{"formula": "Al2Sc3N5", "sg": "R-3m", "xc": "PBE", "calculated smallest direct gap [eV]": 1.280}
{"formula": "trigonal Te", "sg": "P3121", "case": "at 8 gigapascals", "xc": "PBE+D3(BJ)", "volume per atom [A^3/atom]": 27.1, "expt.": "Te (P3221) at ambient pressure: volume = 33.77 Å³/atom (diffraction)"}
{"formula": "Sn2SiGe7C10", "sg": "C2", "case": "+0.75% shear, axes [100] and [001]", "xc": "PET-OMat-S+D3(BJ) (machine-learned potential)", "E_strain [meV atom⁻¹]": 0.465, "tangential stress [GPa]": 1.419}
{"formula": "SnAl", "sg": "P-6m2", "case": "uniaxially strained by -3% along [0001]", "xc": "PBE", "volume per atom [A^3/atom]": 25.1}
{"formula": "CuSn", "sg": "P4/mmm", "xc": "PBEsol", "remark": "doubtful", "Fermi-surface average of vF [10⁵ m/s]": 11.63}
{"formula": "SnLi8O6", "sg": "R-3", "xc": "SevenNet-l3i5 (machine-learned potential)", "volume per atom [A^3/atom]": 9.1, "expt.": "volume = 8.77 Å³/atom (diffraction)"}
{"formula": "In7P3Sb4", "sg": "Imm2", "case": "uniaxially strained by -0.5% along [100]", "xc": "PBE", "volume per atom [A^3/atom]": 31.9}
{"formula": "CdI2-type HfSe2", "case": "uniaxially strained by +1.6% along [11-20]", "xc": "HSE06@PBE", "calculated bandgap [eV]": 1.03, "expt.": "unstrained HfSe2 (1T octahedral layered, P-3m1): band gap = 1.13 eV"}
{"formula": "KMgSb", "sg": "P4/nmm", "case": "-4.5% biaxial strain in the (001) plane, other dimensions held", "xc": "PW91", "harmonic average of the effective mass of holes over crystal directions [m₀]": 0.467}
{"formula": "rocksalt ScN", "sg": "Fm-3m", "case": "uniaxially strained by -3.6% along [110]", "xc": "PBEsol", "volume per atom [A^3/atom]": 10.9, "expt.": "unstrained ScN (Fm-3m): volume = 10.94 Å³/atom (diffraction)"}
{"formula": "ZnGeN2", "sg": "R3m", "case": "-2% uniaxial strain along [0001]", "xc": "PET-OMAD-S+D3(BJ) (machine-learned potential)", "lowest zone-centre optic mode frequency (negative when imaginary) [cm^-1]": 116.3}
{"formula": "Sn2CdGeO4", "sg": "Cm", "xc": "GW (G0W0 from PBE)", "calculated smallest direct gap [eV]": 2.077}
{"formula": "hexagonal InNi2", "xc": "PET-OMat-S (machine-learned potential)", "volume per atom [A^3/atom]": 14.0, "expt.": "volume = 12.97 Å³/atom (diffraction)"}
{"formula": "BN", "sg": "P63/mmc", "case": "biaxially strained by +1% in the (0001) plane", "xc": "GLLB-SC", "calculated smallest direct gap [eV]": 6.419, "expt.": "BN (hexagonal (h-BN), P63/mmc): smallest direct gap = 6.45 eV (film, doped, 300 K, photocurrent excitation spectroscopy)"}
{"formula": "BaSrTi2O6", "sg": "Pm", "case": "at 2 GPa", "xc": "PBEsol+U", "remark": "doubtful", "volume per atom [A^3/atom]": 12.3}
{"formula": "SbTaAs2Cl2", "sg": "P-6m2", "xc": "r2SCAN", "N(E) within ~0.2 eV of EF [states/eV per atom]": 0.488}
{"formula": "Ni5PtMn2", "sg": "Pmmm", "xc": "PBEsol", "ΔHf [eV per atom]": -0.14}
{"formula": "Ga2NP", "sg": "P-3m1", "xc": "rVV10", "N(E) within ~0.2 eV of EF [states/eV per atom]": 0.274}
{"formula": "Rh4NiCoS8", "sg": "F-43m", "xc": "PBE", "net magnetization [Bohr magnetons per atom]": 0.07}
{"formula": "ZnSiO3", "sg": "C2/m", "case": "at 6 gigapascals", "xc": "SevenNet-l3i5 (machine-learned potential)", "volume per atom [A^3/atom]": 9.6, "expt.": "ZnSiO3 (C2/c) at ambient pressure: volume = 11.05 Å³/atom (diffraction)"}
{"formula": "ScBN2", "sg": "R3m", "case": "at the lattice parameters of InBN2", "xc": "rSCAN", "electron effective mass [m₀]": 1.56}
{"formula": "zinc-blende GaN", "sg": "F-43m", "case": "at 6 GPa", "xc": "GW (G0W0 from PBE)", "calculated bandgap [eV]": 2.98, "expt.": "GaN (cubic, F-43m) at ambient pressure: band gap = 3.3 eV"}
{"formula": "Al3Hf3C5", "sg": "P63/mmc", "case": "biaxially strained by -2% in the (0001) plane", "xc": "r2SCAN", "N(E) within ~0.4 eV of EF [states/eV per atom]": 0.074, "E_strain [meV atom⁻¹]": 16.50, "mean in-plane normal stress in the tension-positive convention [GPa]": -11.53}
{"formula": "EuNi2GaSi", "sg": "I4mm", "xc": "PBE", "remark": "doubtful", "N(E) within ~0.2 eV of EF [states/eV per atom]": 1.255, "electron spin polarization in an energy window around EF [%]": 45.05}
{"formula": "BiAs", "sg": "P63/mmc", "xc": "PBE", "remark": "doubtful", "N(E) within ~0.2 eV of EF [states/eV per atom]": 0.331}
{"formula": "PbSc2SrO6", "sg": "P4/mmm", "case": "at 3 gigapascals", "xc": "BLYP", "N(E) within ~0.2 eV of EF [states/eV per atom]": 0.954}
{"formula": "SnPd2Li", "sg": "Fm-3m", "xc": "MACE-MPA-0 (machine-learned potential)", "bulk modulus [GPa]": 94}
{"formula": "HfZrSi2", "sg": "Pm", "xc": "rSCAN", "N(E) within ~0.4 eV of EF [states/eV per atom]": 0.261}
{"formula": "V2Nb2CN3", "sg": "Cm", "case": "uniaxially strained by -3% along [001]", "xc": "PBE", "d_max from Nb to its first coordination shell [angstrom]": 2.230, "average Poisson strain [%]": 0.893}
{"formula": "In2ClBr", "case": "2D sheet, both in-plane lattice constants changed by +2%", "xc": "GLLB-SC", "harmonic average of the effective mass of holes over crystal directions [m₀]": 0.626}
{"formula": "Bi3As5", "sg": "R3m", "case": "at 3 GPa", "xc": "PBEsol", "remark": "doubtful", "N(E) within ~0.2 eV of EF [states/eV per atom]": 0.078}
{"formula": "NiCoRu2Si8", "sg": "C2/m", "case": "biaxially strained by +1% in the (001) plane", "xc": "PBE", "volume per atom [A^3/atom]": 14.2}